GGA-PBEsol gives Ga2GeTe (I-42d) (remark: without LO-TO splitting) a highest zone-center phonon of 287 cm⁻¹.

Measurements on TiCu (P4/nmm) find a formation enthalpy of -19.2 kJ/mol (powder, high-temperature calorimetry). LDA predicts that TiCu (Pmma) (remark: doubtful: it includes the strain energy of another functional's geometry) has a formation energy of -0.06 eV per atom.

PET-OMat-S (machine-learned potential) predicts that LaAgZn2 (Fm-3m) has a volume of 21.2 Å³ per atom.

mBEEF predicts that Y2PtAg (Fm-3m) has a calculated band gap of 0.00 eV.

LDA gives O1-nickel dioxide (under +4.5% shear between [11-20] and [0001]) (remark: doubtful: it relaxed to a cell whose proportions differ from the given one's by over 8%; without LO-TO splitting) a highest zone-center phonon of 667 cm⁻¹.

r²SCAN predicts that ZrTiPt2Cu2In2 (P-4m2) has a formation energy of -0.60 eV per atom.

r²SCAN predicts that InAl2N3 (P-3m1) (at 3 GPa) has a calculated band gap of 3.29 eV.

HSE06 gives Ca2Li3 (P-3m1) a lowest optical phonon at the zone centre (negative if imaginary) of 89.51 cm⁻¹.

LDA gives SnTeS4 (P2/m) (remark: doubtful: it includes the strain energy of another functional's geometry) a formation energy of -0.26 eV per atom.

LDA gives YVS4 (I4_1/amd) an electron effective mass of 0.45 electron masses.

HSE03 predicts that Cu2AgC3N3S3 (Cm) has a bulk modulus of 35 GPa.

GGA-PBEsol predicts that Ni7Ge (Fm-3m) has a magnetic moment of 0.32 μB per atom.